{"compound": "2H delafossite copper aluminum oxide", "system": "-1.5% uniaxial strain along [1-100]", "method": "DFT (r2SCAN)", "cell parameter a [Å]": 2.813, "cell length c [Å]": 11.34, "density [g/cm3]": 5.189, "nearest-neighbor distance averaged over all atoms [Å]": 1.871, "shortest Al–X distance (X in the first shell) [Å]": 1.885, "distance from Al to its farthest first-shell neighbor [Å]": 1.903, "expt.": "unstrained CuAlO2 (P63/mmc): a = 2.863, c = 11.314 Å; unstrained CuAlO2 (delafossite, R-3m): density = 5.06 g/cm³"}
{"compound": "Sr5Se4Te", "space_group": "I4/m", "method": "DFT (r2SCAN)", "cell parameter a [Å]": 10.06, "cell length c [Å]": 6.378, "density [g/cm3]": 4.540, "nearest-neighbor distance averaged over all atoms [Å]": 3.114, "average bond length from Se to its 6 closest atoms [Å]": 3.167}
{"compound": "Rb2HfCl4Br2", "space_group": "I4/m, no. 87", "method": "DFT (r2SCAN)", "cell parameter a [Å]": 7.292, "cell length c [Å]": 10.66, "density [g/cm3]": 3.814, "nearest-neighbor distance averaged over all atoms [Å]": 2.715}
{"compound": "MgScZr", "space_group": "I4mm, no. 107", "method": "DFT (r2SCAN)", "cell parameter a [Å]": 3.263, "cell length c [Å]": 13.22, "density [g/cm3]": 3.788, "nearest-neighbor distance averaged over all atoms [Å]": 3.148}